Within MS2, TiPd₂Co (P4/mmm, no. 123) is found to have a volume of 13.7 Å³ per atom. In experiments on C11H6ClO3P (P-1) at ambient pressure, the volume is 11.48 Å³/atom (143 K, diffraction). C₁₁H₆ClO₃P (P1̄, no. 2) (under 1.5 GPa pressure) was studied in rVV10, where its volume equals 10.2 Å³ per atom. Within hybrid DFT (HSE06), Ti2NbNi3Cu3Al3 (Imm2) is found to have a volume of 13.1 Å³ per atom. Within DFT (PBEsol), AgBC4N4 (P-43m) (at 3 GPa) is found to have a volume of 17.3 Å³ per atom. SbH4Br (P4/nmm) was studied in HSE06+D3, where its volume equals 15.3 Å³ per atom. In the lab, unstrained GaAs (F-43m) shows a volume of 22.59 Å³/atom (diffraction). SC16 gallium arsenide (Pa3̄, no. 205) (biaxial ε_∥ = +1.6%, (001) plane) was studied in GFN1-xTB (tight binding), where its volume equals 22.6 Å³ per atom. Zn₃SeTe₂ (C222, no. 21) was studied in Stillinger-Weber (force field) (remark: doubtful: it relaxed to a cell whose proportions differ from the given one's by over 8%), where its volume equals 24.8 Å³ per atom. Within DFT (r2SCAN), K2SrCd2Te4 (C2/m) (-0.8% biaxial strain in the (010) plane) is found to have a volume of 36.4 Å³ per atom. CdSc₂HfO₆ (P6̄m2, no. 187) was studied in SevenNet-l3i5 (machine-learned potential), where its volume equals 13.5 Å³ per atom. Within DFT (PBEsol), CsAgGeF₆ (P312, no. 149) is found to have a volume of 19.7 Å³ per atom. Sr2TiSnO6 (Fm-3m) was studied in r2SCAN+rVV10, where its volume equals 12.5 Å³ per atom. W3MoO12 (I4mm) (at 9 GPa) was studied in hybrid DFT (HSE06), where its volume equals 13.2 Å³ per atom. Within PET-OMAD-S (machine-learned potential), Al₅P₂AsSb₂ (Imm2, no. 44) is found to have a volume of 24.1 Å³ per atom. Within DFT (r2SCAN), gallane (R3̄c, no. 167) (under 10 GPa pressure) is found to have a volume of 7.2 Å³ per atom. Hg2Mg5S4Se3 (R3m) (+3% biaxial strain in the (11-20) plane) was studied in PET-MAD-S 1.6+D3(BJ) (machine-learned potential), where its volume equals 25.5 Å³ per atom. Within hybrid DFT (HSE06), InAlPAs (P3m1, no. 156) (-3% uniaxial deformation along [11̄00]) is found to have a volume of 23.8 Å³ per atom. Within MACE-MPA-0 (machine-learned potential), SrZn₃Ga (I4mm, no. 107) is found to have a volume of 21.0 Å³ per atom. PbZn₃Se₃Te (Imm2, no. 44) was studied in hybrid DFT (HSE06), where its volume equals 27.4 Å³ per atom. Within DFT (PBEsol), In₂AsPO₆ (R3m, no. 160) is found to have a volume of 15.4 Å³ per atom. Within MACE-MPA-0 (machine-learned potential), NiSnN₂ (I4̄2d, no. 122) is found to have a volume of 12.7 Å³ per atom. Within DFT (r2SCAN), Mg₄BC (P3̄m1, no. 164) (P3̄m1 ordered phase, 100% dissimilar pairs) is found to have a volume of 14.7 Å³ per atom. Within DFT (r2SCAN), Mg₂ZnCdO₄ (P1̄, no. 2) is found to have a volume of 10.4 Å³ per atom. Within DFT (PBEsol), In₄GeS₃ (I4/mmm, no. 139) (under 1 GPa pressure) is found to have a volume of 21.3 Å³ per atom. As measured, Cu2HgGeS4 (I-42m) at ambient pressure has a volume of 19.84 Å³/atom (diffraction). Within DFT (PBEsol), Cu₂HgGeS₄ (Pmn2₁, no. 31) (under 12 GPa pressure) is found to have a volume of 17.4 Å³ per atom.